{"formula": "barium lead oxide (BaPbO₂)", "sg": "C2/c", "xc": "vdW-DF-cx", "magnetic moment [μB/atom]": 0.00}
{"formula": "vanadium indium carbide (V₂InC)", "sg": "P6₃/mmc", "xc": "DFT-PBEsol", "shear elastic modulus [GPa]": 114, "Young modulus [GPa]": 281}
{"formula": "Ga2GeS", "sg": "I-42d", "case": "Sn on Ga's site", "xc": "the study of a defect in HSE06 (with r2SCAN's lattice and size correction)", "depth of the defect donor level from the conduction band edge (HSE06 hybrid functional) [eV]": 0.03, "defect acceptor ionization energy EA − EV calculated with HSE06 [eV]": 1.52, "ionisation energy of the defect's deepest level with respect to the nearer band edge (HSE06) [eV]": 0.03}
{"formula": "intermetallic LiSc₁₆Co₂₄Ir₇", "sg": "C2/m", "xc": "DFT-r2SCAN", "volume [Å³/atom]": 14.4}
{"formula": "thallium barium silver telluride (TlBaAg₂Te₄)", "sg": "Cmcm", "case": "spin-restricted", "xc": "DFT-r2SCAN", "volume [Å³/atom]": 31.3}
{"formula": "intermetallic WRu₃In₂", "sg": "Cmmm", "xc": "DFT-r2SCAN", "B0 [GPa]": 216}
{"formula": "β-nickel monoaluminide", "xc": "DFT-r2SCAN", "fully quasi-harmonic mean linear thermal expansivity at T = 300 K computed with r2SCAN [10⁻⁶/K]": 12.0, "fraction of the positive contribution to thermal expansion canceled by modes with negative Grüneisen parameters at 300 K (r2SCAN) [%]": 0.00, "experiment": "linear thermal expansion coefficient 14.5 10⁻⁶/K (mean up to 600 C)"}
{"formula": "intermetallic IrAl₃", "sg": "P6₃/mmc", "xc": "DFT-r2SCAN", "ρ [g/cc]": 7.42, "decomposition energy (negative if stable) [meV atom⁻¹]": -15, "cohesive energy Ec [eV/atom]": 5.22, "N(EF) [per eV per atom]": 0.22}
{"formula": "lanthanum ruthenium phosphide (La₅Ru₁₉P₁₂)", "sg": "P6̄2m", "xc": "DFT-r2SCAN", "volume [Å³/atom]": 15.4}
{"formula": "monocalcium aluminate", "sg": "P2₁/m", "xc": "DFT-HSE06", "calculated band gap Eg [eV]": 6.95}
{"formula": "CeMg2Rh3", "sg": "P-3m1", "xc": "DFT-r2SCAN", "magnetic moment [μB/atom]": 0.00}
{"formula": "gallium selenide (Ga₂Se₅)", "sg": "C2/c", "case": "spin-restricted", "xc": "r2SCAN+rVV10", "ρ [g/cc]": 5.06, "cohesive energy Ec [eV/atom]": 3.27}
{"formula": "Lu2ZrO5", "sg": "Cmcm", "xc": "DFT-r2SCAN", "ρ [g/cc]": 7.24, "decomposition energy (negative if stable) [meV atom⁻¹]": 37, "cohesive energy Ec [eV/atom]": 7.36}
{"formula": "Ca₂P₂Se₆(011) surface", "sg": "P2₁/c", "xc": "band alignment in G0W0 (on r2SCAN's bands)", "remark": "about 0.4 eV more on a face of like energy", "ionisation energy of the most stable surface (G₀W₀) [eV]": 6.63, "depth of the G0W0 quasiparticle conduction band edge below the vacuum level [eV]": 2.98}
{"formula": "Er2PdGa3", "sg": "Cm", "xc": "DFT-r2SCAN", "B0 [GPa]": 96}
{"formula": "half-Heusler ZrCoBi(100) surface", "case": "spin-restricted", "xc": "DFT-r2SCAN", "remark": "may be polar", "surface energy σ [J m-2]": 1.88}
{"formula": "sodium copper manganese selenide (NaCuMnSe₂)", "sg": "P3m1", "case": "neutral Se vacancy (V(Se))", "xc": "r2SCAN+rVV10", "vacancy-induced change in total magnetic moment [μ_B]": 0.00}
{"formula": "Pb₃GeO₅", "sg": "P2₁", "xc": "DFT-r2SCAN", "volume [Å³/atom]": 17.3, "experiment": "volume 16.69 Å³/atom (diffraction)"}
{"formula": "cadmium gold aluminum sulfide (Cd₂AuAlS₄)", "sg": "Fmm2", "xc": "a fit to the RPA's screening (on r2SCAN's bands)", "inverse range of the dielectric screening [Å⁻¹]": 1.24}
{"formula": "indium metaphosphate", "sg": "Cc", "xc": "r2SCAN+rVV10", "volume [Å³/atom]": 13.0, "experiment": "volume 13.12 Å³/atom (diffraction)"}
{"formula": "NbTe5", "sg": "Cmcm", "xc": "DFT-r2SCAN", "volume [Å³/atom]": 34.4}
{"formula": "thallium lead selenide (TlPb₄Se₅)", "sg": "I4/mmm", "case": "(001) face", "xc": "r2SCAN+rVV10", "surface energy σ [J m-2]": 0.35}
{"formula": "strontium fluoride (Sr₂F₅)", "sg": "R3̄m", "xc": "r2SCAN+rVV10", "formation enthalpy [eV/atom]": -3.62}
{"formula": "Na2Ti6O13", "sg": "C2/m", "xc": "DFT-HSE06", "calculated band gap Eg [eV]": 4.65, "experiment": "band gap 3.5 eV (powder)"}